With rSCAN, we obtain for BaPdGeSi2 (space group I4mm) a theoretical VBM–CBM gap of 0.00 eV.
With MACE-MPA-0 (machine-learned potential), we obtain for CoCu5 (space group P4/mmm) a bulk modulus B of 138 GPa.
With optB88-vdW, we obtain for germanium oxide (space group Pnma) a theoretical minimum direct energy gap of 2.732 eV. Experimentally, GeO2 (rutile, P42/mnm) has an optical gap of 5.35 eV (direct-allowed transition).
Calculations on WSSe (space group R3m) ((0001) in-plane biaxial strain of +1.5%) with r2SCAN+D3(BJ) (remark: without LO-TO splitting) yield a highest phonon wavenumber at q = 0 (without LO–TO splitting) of 418 cm⁻¹. When WSSe (Janus 2H-type monolayer, P3m1) is measured, the highest zone-centre phonon is 420 cm⁻¹ (monolayer, 298 K, Raman).
With r²SCAN, we obtain for Pd7Co (space group Fm-3m) a DOS within ~0.2 eV of EF of 0.928 states/eV per atom, a spin polarization ratio near the Fermi energy of -60.61 % and a maximum site-projected spin moment of 2.394 Bohr magnetons.
With GAM, we obtain for silver indium telluride (space group I-42m) (remark: without LO-TO splitting) a highest phonon wavenumber at q = 0 (without LO–TO splitting) of 178 cm⁻¹. When AgInTe2 (I-42d) is measured, the highest zone-centre phonon is 168 cm⁻¹ (far-infrared reflectivity).
With HSEsol, we obtain for CaNiSe2 (space group Cmcm) a frequency of the lowest Γ-point optical mode (negative values denote imaginary frequencies) of -124.7 cm⁻¹.
With SevenNet-0 (machine-learned potential), we obtain for L12 Ni3Fe (space group Pm-3m) (-2% uniaxial strain along [110]) (remark: without LO-TO splitting) a highest phonon wavenumber at q = 0 (without LO–TO splitting) of 301 cm⁻¹.
With GGA-PBEsol, we obtain for ordered CrTe1.25Se0.75 (space group R3) an average volume per atom of 20.9 Å³/atom.
Calculations on ordered Mg0.5Cd0.25Zn0.25Te (space group P-4m2) (+3% (110) biaxial strain, out-of-plane dimension fixed) with GGA-PBEsol (remark: doubtful) yield an average ε∞ of 7.294 and a zero-frequency electronic refractive index (directional average) of 2.701.
Calculations on SrHfF6 (space group R-3m) with LDA (remark: doubtful) yield a mh* (harmonic average over directions) of 2.682 m_e.
Calculations on hafnium monosilicide (space group Fm-3m) with r²SCAN yield an enthalpy of formation of -0.60 eV per atom. In the lab, HfSi (Pnma) shows a formation enthalpy of -142 kJ/mol, or -0.737 eV/atom (298 K).
With r²SCAN, we obtain for Al6P5As (space group Pmm2) an average volume per atom of 20.9 Å³/atom.
Calculations on Ti4NiCu (space group P4/mmm) with GGA-PBEsol yield an enthalpy of formation of -0.22 eV per atom.
Calculations on HfSi3CGe3 (space group R3m) with GFN1-xTB (tight binding) yield a bulk modulus B of 82 GPa.
With r²SCAN, we obtain for AlB2P2As (space group I-4m2) an enthalpy of formation of -0.26 eV per atom.